crystal, symmetry, method, result, lab value
La3AlC, Pm-3m, r2SCAN, mean Bader charge (La) 1.30 e; mean Bader charge (Al) -1.91 e; mean Bader charge (C) -1.99 e, -
LaPdIn2, Cmcm, r2SCAN, "electrons per atom (filled shells, In 5s) 1.1; band centre from the Fermi level (filled shells, In 5s) -5.76 eV; electrons per atom (filled shells, In 5p) 2.0; band centre from the Fermi level (filled shells, In 5p) -2.47 eV", -
Br6 Cd2 Pb1, C2/m, r2SCAN+rVV10, volume 31.1 Å³/atom, -
As3 K3 Lu2, P2₁/m, r2SCAN+rVV10, "electrons per atom (filled shells, K 3p) 6.0; band centre from the valence band top (filled shells, K 3p) -14.49 eV; electrons per atom (filled shells, Lu 5d) 2.0; electrons per atom (filled shells, Lu 4f) 14; band centre from the valence band top (filled shells, Lu 4f) -4.63 eV; electrons per atom (filled shells, As 4s) 1.6", -
C5H9CdClN2S3, P-1, HSE06, theoretical least direct gap 4.91 eV; theoretical band gap with spin-orbit coupling 4.90 eV, -
Rh2AuSn2, P4/mbm, r2SCAN, "electrons per atom (filled shells, Sn 5p) 2.6; band centre from the Fermi level (filled shells, Sn 5p) -4.10 eV", -
Ni1 O4 V1 Zn1, Imma, r2SCAN+U, net moment 0.43 μB/atom, -
O6 Pr1 Sc1 Te1, P3̄1c, r2SCAN, hole mass (in the ab plane) 3.1 m_e; hole mass (along c) 3.8 m_e, -
Cu1 Hf1 Pt1, Cmcm, r2SCAN, plasma frequency 4.70 eV; rms Fermi velocity 6.26 ×10⁵ m/s; resistivity times mean free path 15.1 ×10⁻¹⁶ Ω m²; lowest plasma frequency 3.16 eV; highest plasma frequency 5.78 eV; resistivity times mean free path along best axis 10.7 ×10⁻¹⁶ Ω m², -
Ca1 Eu2 O6 Te1, R3̄, HSE06, theoretical least direct gap 1.86 eV, -
As6 Ba3 Ce2 Zr1, C2/m, r2SCAN+rVV10 shifted to the HSE06 gap, theoretical onset above band gap 0.50 eV; onset of direct absorption at 10 per μm 1.11 eV; direct absorption at 589 nm 44 per μm; efficiency of an ideal solar cell 0.5 μm thick by direct absorption 11.4 %, -
Cu4 Si2 Zr1, P4₂/mnm, r2SCAN, unscreened plasma energy of free electrons 3.98 eV; lowest plasmon 17.31 eV; plasmonic quality −ε1/ε2 at 633 nm 0.00; sunlight absorbed by an opaque piece 43 %; daylight through a 10 nm film 29 %; width of hyperbolic range 0.00 eV, -
Ag2 Ba1 Se1 Sn1 Te3, P1, r2SCAN+rVV10, elastic constant (C11) 47.8 GPa; elastic constant (C12) 19.6 GPa; elastic constant (C13) 19.8 GPa; elastic constant (C22) 50.8 GPa; elastic constant (C23) 21.7 GPa; elastic constant (C33) 50.5 GPa, -
L21 Ir₂MnGa, -, r2SCAN, theoretical band gap with spin-orbit coupling 0.00 eV, -
Ge1 Ni3 Y2, R3̄m, r2SCAN, nearest neighbours (Ni–Ge) 2.53 Å; nearest neighbours (Y–Ni) 2.98 Å, -
InTe (indium(II) telluride), P6̄m2, r2SCAN+rVV10, bulk modulus 23 GPa, InTe (I4/mcm): bulk modulus = 28.7 GPa (high-pressure diffraction)